{"formula": "nitratine (NaNO3)", "sg": "R-3c, no. 167", "case": "ε_biax = -2% in the (0001) plane", "xc": "PET-MAD-S 1.6 (machine-learned potential)", "volume [Å³ per atom]": 12.0, "measured": "unstrained NaNO3 (R-3c): volume 12.48 Å³/atom (293 K, diffraction)"}
{"formula": "Sn2GeC", "sg": "P-4m2, no. 115", "xc": "GGA-PBE", "volume [Å³ per atom]": 22.5}
{"formula": "Si4C", "sg": "Cm", "xc": "Tersoff (force field)", "volume [Å³ per atom]": 15.7}
{"formula": "Ge3Si3Sb8", "sg": "Pm, no. 6", "xc": "GGA-PBEsol", "volume [Å³ per atom]": 31.9}
{"formula": "Hf2Ta2NbC5", "sg": "R-3m", "case": "+2% biaxial strain in the (0001) plane", "xc": "GGA-PBE", "volume [Å³ per atom]": 11.9}
{"formula": "InVP2I2", "sg": "P-6m2, no. 187", "xc": "PBE+D3(BJ)", "volume [Å³ per atom]": 25.1}
{"formula": "Sn3C2Ge", "sg": "P3m1, no. 156", "xc": "LDA", "volume [Å³ per atom]": 19.3}
{"formula": "beta-InSe", "sg": "P63/mmc, no. 194", "case": "ε_biax = +1% in the (0001) plane", "xc": "PBE+D3(BJ)", "volume [Å³ per atom]": 29.8}
{"formula": "SnNCl", "sg": "P3m1, no. 156", "case": "under uniaxial strain of -2% in the [1-100] direction", "xc": "PBE+D3(BJ)", "volume [Å³ per atom]": 18.5}
{"formula": "B20 RuSi", "xc": "SevenNet-l3i5 (machine-learned potential)", "volume [Å³ per atom]": 13.4}
{"formula": "Co2HfGa2", "sg": "I4/mmm, no. 139", "case": "under uniaxial strain of -1% in the [001] direction", "xc": "GGA-PBEsol", "volume [Å³ per atom]": 14.1}
{"formula": "Al3Ta3N8", "sg": "P-6", "case": "at 5 GPa", "xc": "CHGNet 0.3.0 (machine-learned potential)", "volume [Å³ per atom]": 13.7}
{"formula": "MgZnNI", "sg": "R3m, no. 160", "case": "pressurized to 16 GPa", "xc": "MACE-MPA-0 (machine-learned potential)", "volume [Å³ per atom]": 14.9}
{"formula": "alpha-LiGaO2", "xc": "MACE-MPA-0 (machine-learned potential)", "volume [Å³ per atom]": 9.1, "measured": "LiGaO2 (Pna21): volume 10.75 Å³/atom (diffraction)"}
{"formula": "B4N3As", "sg": "Pmm2, no. 25", "xc": "GFN1-xTB (tight binding)", "remark": "doubtful: it relaxed to a cell whose proportions differ from the given one's by over 8%", "volume [Å³ per atom]": 10.3}
{"formula": "MoGeC2", "sg": "P3m1, no. 156", "case": "under uniaxial strain of +4.5% in the [0001] direction", "xc": "PET-MAD-S 1.6 (machine-learned potential)", "volume [Å³ per atom]": 12.6}
{"formula": "hexagonal YPdAl", "sg": "P-62m", "case": "-2% biaxial strain in the (11-20) plane", "xc": "PET-OMAD-S (machine-learned potential)", "volume [Å³ per atom]": 19.1}
{"formula": "Nd2Zn3Tl3", "sg": "Pmmm, no. 47", "case": "ε_biax = +0.8% in the (010) plane", "xc": "PET-OMat-S (machine-learned potential)", "volume [Å³ per atom]": 24.7}
{"formula": "rock-salt GeSe", "sg": "Fm-3m", "xc": "PET-MAD-S 1.6 (machine-learned potential)", "volume [Å³ per atom]": 22.4, "measured": "GeSe (Pnma): volume 22.91 Å³/atom (diffraction)"}
{"formula": "B2 TiCu", "sg": "Pm-3m, no. 221", "xc": "LAK", "volume [Å³ per atom]": 14.9, "measured": "TiCu (P4/mmm): volume 14.08 Å³/atom (diffraction)"}
{"formula": "HfW2MoN4", "sg": "P-6m2", "case": "+1.5% uniaxial strain along [0001]", "xc": "GGA-PBEsol", "volume [Å³ per atom]": 10.4}
{"formula": "Pb2ZrNbO6", "sg": "P4/mmm, no. 123", "case": "under uniaxial strain of -1.5% in the [001] direction", "xc": "MACE-MPA-0 (machine-learned potential)", "volume [Å³ per atom]": 14.3}
{"formula": "InAl2N3", "sg": "Cm, no. 8", "xc": "PET-MAD-S 1.6 (machine-learned potential)", "volume [Å³ per atom]": 12.0}
{"formula": "BaCaW2O8", "sg": "I-4, no. 82", "case": "pressurized to 10 GPa", "xc": "r²SCAN", "volume [Å³ per atom]": 13.4}